DFT results

hexagonal In$_2$BP$_3$O$_{12}$ (space group P6$_3$/m, hexagonal)
functional: DFT-PBEsol
energy of formation: -2.18 eV per atom

eskolaite (chromium(III) oxide)
functional: DFT-PBE
spin moment of Cr: 2.23 μB
expt.: ordered moment = 2.48 μB (for Cr, by spherical neutron polarimetry)

Eu2W3O12 (space group C2/c)
functional: DFT-r2SCAN
energy of formation: -2.65 eV per atom

B31 rhodium germanide
functional: PBE+D3
lattice constant a: 5.691 Å
lattice constant b: 3.232 Å
lattice constant c: 6.486 Å
expt.: a = 5.704, b = 3.215, c = 6.504 Å (orthorhombic MnP-type, Pnma setting, single crystal X-ray diffraction, on the paper's own axes)